Computed values

[BKS (force field)] alpha-quartz SiO2 (P3221), -2% biaxial strain in the (0001) plane: cell volume per atom = 12.3 A^3/atom [observed: unstrained SiO2 (P3221): volume 12.57 Å³/atom (diffraction)]
[PBE+D3(BJ)] CdI2-type RhTe2: cell volume per atom = 23.2 A^3/atom [observed: RhTe2 (Pa-3): volume 22.27 Å³/atom (diffraction)]
[r2SCAN0] beta-Si3N4, 6 GPa: theoretical minimum direct band gap = 7.245 eV [observed: Si3N4 (γ, spinel, Fd-3m) at ambient pressure: band gap 5.05 eV]
[PBE+U] BaMn3SnO9 (P-6c2, hexagonal): cell volume per atom = 16.4 A^3/atom
[MACE-MPA-0+D3(BJ) (machine-learned potential)] In2Ga2AsBi3 (R3m, rhombohedral) (remark: without LO-TO splitting): top zone-centre optical mode = 196 1/cm
[BLYP] Zr3Te2S (R32, rhombohedral), under biaxial strain of +1.6% in the (0001) plane: E_strain = 4.719 meV atom⁻¹, average of the two in-plane principal stresses (tension taken as positive) = 1.974 GPa
[DFT (LDA)] ScGa2AlN4 (P-42m): ΔEf = -1.19 eV/atom
[DFT-PBEsol] Y3Sc2In3N8 (Cm, monoclinic): theoretical minimum direct band gap = 1.143 eV
[DFT-PBEsol] layered LiNiO2 (R-3m, rhombohedral), under biaxial strain of +0.8% in the (0001) plane: cell volume per atom = 8.3 A^3/atom
[MACE-MPA-0 (machine-learned potential)] RbLi6BiO6 (R-3m, rhombohedral): ΔEf = -1.79 eV/atom
[PET-MAD-S 1.6 (machine-learned potential)] Sn2GeAl5 (P3m1, trigonal): lowest Γ-point phonon frequency excluding acoustic modes (imaginary reported as negative) = 49.59 1/cm
[DFT-PBE] SnSSe, sheet: ΔEf = -0.35 eV/atom